{"compound": "trigonal bismuth telluroiodide", "space_group": "P3m1", "system": "2D sheet, 1 ML", "method": "revPBE+D3(BJ)", "cleavage energy [J/m^2]": 0.45}
{"compound": "trigonal Al2AsBi(11-20) surface", "space_group": "P3m1", "system": "film 6.4 angstroms in thickness", "method": "GGA-PBE", "electron affinity [eV]": 4.26}
{"compound": "chalcopyrite copper indium diselenide(110) surface", "space_group": "I-42d", "system": "film 4.2 angstroms in thickness", "method": "GGA-PBE", "calculated energy gap [eV]": 1.23, "experiment": "bulk CuInSe2 (I-42d): band gap = 1.05 eV (optical absorption)"}
{"compound": "AuCu3-type ScIn3(111) surface", "system": "film 10.3 angstroms in thickness", "method": "DFT-LDA", "remark": "doubtful: it includes the strain energy of another functional's geometry", "E_surf [J/m^2]": 0.84}
{"compound": "Ta3TiC4", "space_group": "Pm-3m", "system": "Nb substituting for Ti, 1 in 4", "method": "GGA-PBE", "remark": "doubtful", "mean density of states in a window of roughly ±0.4 eV centred on E_F [states/eV per atom]": 0.339}
{"compound": "orthorhombic HfNb2VO8", "space_group": "Pmmm", "method": "PBE+U", "mean density of states in a window of roughly ±0.4 eV centred on E_F [states/eV per atom]": 0.233, "spin polarisation near the Fermi level [%]": 15.05, "largest local spin magnetic moment μ_spin [Bohr magnetons]": 1.843}
{"compound": "cubic HfPtSi", "space_group": "F-43m", "method": "PBE0", "calculated maximum bandgap in the neighbourhood of the Fermi energy [eV]": 2.341, "calculated energy gap between occupied and unoccupied states [eV]": 2.341}
{"compound": "orthorhombic nickel trialuminide", "space_group": "Cmmm", "system": "point defect Ge_Al (next to 10 Al and 2 Ni), site fraction 1/24", "method": "MACE-MPA-0 (machine-learned potential)", "ΔE_sub [eV]": 0.46}
{"compound": "orthorhombic LiC", "space_group": "Immm", "method": "GGA-PBE", "calculated maximum bandgap in the neighbourhood of the Fermi energy [eV]": 3.302, "calculated energy gap between occupied and unoccupied states [eV]": 3.302}
{"compound": "Ga3In2Sb5", "space_group": "R3m", "system": "neutral Ga-on-Sb antisite (site 1 of 5), 30-atom cell", "method": "GGA-PBE", "mean density of states in a window of roughly ±0.4 eV centred on E_F [states/eV per atom]": 0.179}
{"compound": "rhombohedral Li16Nb2N8O", "space_group": "R-3", "system": "neutral point defect N_i, 27-atom supercell, elemental reference states", "method": "GGA-PBEsol", "remark": "doubtful: it includes the strain energy of another functional's geometry", "E_f [eV]": 1.91}
{"compound": "WSeTe", "space_group": "P63mc", "system": "sheet, 1 layer", "method": "HSE06 hybrid DFT", "remark": "doubtful", "electron affinity [eV]": 3.71}
{"compound": "ZrPbH3", "space_group": "Cmcm", "method": "GGA-PBE", "cell volume per atom [Å³/atom]": 13.0}
{"compound": "MgSiO3", "system": "(100) film, about 10 Å thick (on the ordered crystal's own axes), with Ge for the outermost Si", "method": "GGA-PBEsol", "ionization energy [eV]": 6.68}
{"compound": "tetragonal BaFe2As2", "space_group": "I4/mmm", "system": "(101) surface, 3.8 Å film", "method": "PW91", "remark": "doubtful", "WF [eV]": 4.30, "experiment": "BaFe2As2 (122-type iron arsenide, I4/mmm): work function = 1.8 eV ((001) face, photoemission spectroscopy)"}
{"compound": "rhombohedral BeGeAs2(11-20) surface", "space_group": "R3m", "system": "film 7.6 angstroms in thickness", "method": "PW91", "electron affinity [eV]": 4.75}
{"compound": "rock-salt hafnium nitride(001) surface", "space_group": "Fm-3m", "system": "film 9.0 angstroms in thickness", "method": "GGA-PBE", "WF [eV]": 2.03, "experiment": "HfN (Fm-3m): work function = 3.7 eV"}
{"compound": "rock-salt LaTe", "space_group": "Fm-3m", "system": "(110) surface, 9.0 Å film", "method": "DFT-LDA", "remark": "doubtful: it includes the strain energy of another functional's geometry", "E_surf [J/m^2]": 0.86}
{"compound": "trigonal MoSSe", "space_group": "P-3m1", "system": "2D sheet, 3-layer", "method": "PBE+D3(BJ)", "remark": "doubtful", "ionization energy [eV]": 4.58}
{"compound": "monoclinic Rh3Te4(001) surface", "space_group": "C2/m", "system": "film 17.8 angstroms in thickness", "method": "PET-MAD-S 1.6 (machine-learned potential)", "E_surf [J/m^2]": 1.12}
{"compound": "monoclinic HfSnS4", "space_group": "Cm", "method": "PBE+D3(BJ)", "cell volume per atom [Å³/atom]": 22.3}
{"compound": "orthorhombic Fe2PtPd", "space_group": "Pmmm", "method": "PET-OMat-S (machine-learned potential)", "compression modulus [GPa]": 43}
{"compound": "trigonal CoPdNi", "space_group": "P3m1", "method": "GGA-PBEsol", "elastic stiffness c12 [GPa]": 154.4, "elastic stiffness c13 [GPa]": 127.0, "elastic stiffness c33 [GPa]": 387.4, "elastic stiffness c44 [GPa]": 83.44, "largest local spin magnetic moment μ_spin [Bohr magnetons]": 1.817, "ν_VRH": 0.307}
{"compound": "hexagonal ScAl2P3", "space_group": "P-6m2", "method": "GGA-PBE", "lattice parameter a [Å]": 3.627, "c [Å]": 9.037}